Crystal	Space group	System	measured	Theory	Remark	top zone-centre optical mode [1/cm]
2H-S2W	P6_3/mmc, No. 194	-	highest zone-centre phonon 438 cm⁻¹ (at 300 K, by infrared reflectance, on a pressed pellet)	r2SCAN+D3(BJ)	without LO-TO splitting	444
3R-AlCuO2	-	+0.8% uniaxial strain parallel to [11-20]	unstrained AlCuO2 (rhombohedral delafossite, R-3m): highest zone-centre phonon 767.2 cm⁻¹ (Raman spectroscopy)	PBEsol	without LO-TO splitting	751
Co4FeNi	P3m1, No. 156	-	-	SevenNet-l3i5 (machine-learned potential)	without LO-TO splitting	394
HgLaMg2P3	P6_3/mmc, No. 194	+2.4% uniaxial strain parallel to [11-20]	-	r2SCAN	without LO-TO splitting	385
cubic BaMoO3	-	-2% uniaxial strain parallel to [111]	-	SG4	without LO-TO splitting	575
MgTe	Fm-3m	-	MgTe (phase not stated): zone-centre TO phonon 235 cm⁻¹ (300 K, Raman spectroscopy)	PBEsol	without LO-TO splitting	158
AuCa2NPt	P4/mmm, No. 123	-	-	SevenNet-l3i5 (machine-learned potential)	without LO-TO splitting	802
CoGaPtZn	F-43m, No. 216	-	-	HSE06	not the ground state; without LO-TO splitting	193
BaGa2Pt2Sn4Sr	Amm2, No. 38	-	-	PET-OMat-S (machine-learned potential)	without LO-TO splitting	188
CsIr3Rb2S6	Cm, No. 8	under biaxial strain of +2% in the (001) plane, other dimensions fixed	-	r2SCAN	without LO-TO splitting	348
AlB2N3	Cmc2_1, No. 36	+3% (001) biaxial strain	-	r2SCAN	without LO-TO splitting	1063
AuGe2LaPd	I-4m2, No. 119	-	-	PBEsol	without LO-TO splitting	240
Cl3Si	R-3, No. 148	under 2 GPa pressure	-	rVV10	without LO-TO splitting	606
Bi4MgO8	P-1, No. 2	+1% (001) biaxial strain	-	PBEsol	without LO-TO splitting	521
Cs2H2FCl3	Fmm2	-	-	r2SCAN	without LO-TO splitting	2832
Mo2S7SeTa2	P3m1, No. 156	-	-	rVV10	without LO-TO splitting	373